Computed values

NbSe2 (P63/mmc) by LDA (remark: doubtful: it includes the strain energy of another functional's geometry) → formation energy -0.9 eV per atom
TaMoC2 (Imm2), (100) surface, 7.4 Å film by vdW-DF2 → density of states within about 0.2 eV of the Fermi level 0.710 states/eV per atom
rutile VO2, (100) slab, 4.5 Å film by RPBE → density of states within about 0.2 eV of the Fermi level 0.376 states/eV per atom, spin polarisation near the Fermi level 99.96 %, largest spin moment on one atom 1.042 μB
Cu2GaAlO4 (#164), neutral Cu antisite on the Ga site, under -1.2% of biaxial strain in the (0001) plane, 32-atom cell by HSE06 → computed widest gap near the Fermi level 1.634 eV, computed gap between filled and empty levels 0.558 eV, net spin moment of the cell 2 μB, largest spin moment on one atom 0.956 μB [measured: undoped CuAl0.5Ga0.5O2 (alloy, R-3m): band gap = 2.84 eV (optical absorption)]
TiCo (#221), (110) slab, 10.4 Å film by PBEsol → work function 4.2 eV
hcp Co, (0001) slab, 6.0 Å film by r2SCAN → density of states within about 0.2 eV of the Fermi level 1.003 states/eV per atom, spin polarisation near the Fermi level -75.23 %, largest spin moment on one atom 2.016 μB
γ-InSe, nanosheet, 1 layer by PBE+D3(BJ) → ionization potential 6.0 eV
CsRbSnBr6 (#216), (110) slab, 15.7 Å film by PBE+D3(BJ) → electron affinity 4.9 eV
TiMoSe2Te2 (#187), neutral Ti vacancy defect, 24-atom cell by LDA → density of states within about 0.4 eV of the Fermi level 0.372 states/eV per atom
Si4C (Cm), neutral Si vacancy (site 8 of 8), 30-atom cell, Si-rich by r2SCAN (remark: doubtful: it includes the strain energy of another functional's geometry) → formation energy 1.4 eV
TiNbN2 (#141), (001) slab, 6.4 Å film by PBEsol → surface energy 1.5 J/m²
CdHgS2 (#156), (11-20) slab, 4.2 Å film by HSE06@PBE → electron affinity 3.7 eV